{"formula": "CaLa2Sc", "sg": "R-3m", "xc": "r²SCAN", "atomic volume [Å3/atom]": 35.2}
{"formula": "Fr₂TiS₃", "sg": "Cmcm", "xc": "r2SCAN+rVV10", "atomic volume [Å3/atom]": 31.9}
{"formula": "Ba₄Ca₅", "sg": "I4/mmm", "xc": "r²SCAN", "atomic volume [Å3/atom]": 52.3}
{"formula": "VWIr₆", "sg": "P-6m2", "xc": "r²SCAN", "atomic volume [Å3/atom]": 14.1}
{"formula": "Dy₂FeGa₈", "sg": "P4/mmm", "xc": "r²SCAN", "atomic volume [Å3/atom]": 17.9}
{"formula": "Li5NiMn2O8", "sg": "C2/m", "xc": "r2SCAN+U", "atomic volume [Å3/atom]": 8.2}
{"formula": "LaSc3Zn2", "sg": "P4/mmm", "xc": "r²SCAN", "atomic volume [Å3/atom]": 22.4}
{"formula": "Y₂Mn₂Ni₁₅", "sg": "R-3m", "xc": "r²SCAN", "atomic volume [Å3/atom]": 12.6}
{"formula": "RbLaCdSe3", "sg": "Cmcm", "xc": "r2SCAN+rVV10", "atomic volume [Å3/atom]": 31.6}
{"formula": "PrPdI", "sg": "P-3m1", "xc": "r2SCAN+rVV10", "atomic volume [Å3/atom]": 31.7}
{"formula": "NaTlCu2F8", "sg": "I422", "xc": "r2SCAN+U", "atomic volume [Å3/atom]": 12.1}
{"formula": "SrAgRhF₆", "sg": "P312", "xc": "r²SCAN", "atomic volume [Å3/atom]": 15.9}
{"formula": "SrSc₄Pd₅", "sg": "P4/mmm", "xc": "r²SCAN", "atomic volume [Å3/atom]": 19.2}
{"formula": "HfZrPd₂Ag₂In₂", "sg": "P-4m2", "xc": "r²SCAN", "atomic volume [Å3/atom]": 18.3}
{"formula": "Hf₂ZrNiIr₂Al₃", "sg": "Amm2", "xc": "r²SCAN", "atomic volume [Å3/atom]": 16.6}
{"formula": "Gd2S3-type Y₂O₃", "sg": "Pnma", "xc": "r²SCAN", "atomic volume [Å3/atom]": 12.8, "experimental value": "Y2O3 (Ia-3): volume 14.89 Å³/atom (diffraction)"}
{"formula": "LiSrHg₂F₈", "sg": "P-1", "xc": "r²SCAN", "atomic volume [Å3/atom]": 14.3}
{"formula": "Na2TlInI6", "sg": "R3", "xc": "r2SCAN+rVV10", "atomic volume [Å3/atom]": 39.0}
{"formula": "RbCd(SO4)2", "sg": "P-3", "xc": "r²SCAN", "atomic volume [Å3/atom]": 15.3}
{"formula": "TiV₂Rh", "sg": "F-43m", "xc": "r²SCAN", "atomic volume [Å3/atom]": 14.2}
{"formula": "Ba₂CdBi₂", "sg": "Ibam", "xc": "r2SCAN+rVV10", "atomic volume [Å3/atom]": 39.3}
{"formula": "MgPtAuIn", "sg": "F-43m", "xc": "r²SCAN", "atomic volume [Å3/atom]": 17.5}
{"formula": "ScMn2Al", "sg": "P4mm", "xc": "r²SCAN", "atomic volume [Å3/atom]": 16.6}
{"formula": "La₃GaSe₆", "sg": "Cmc2₁", "xc": "r2SCAN+rVV10", "atomic volume [Å3/atom]": 29.2}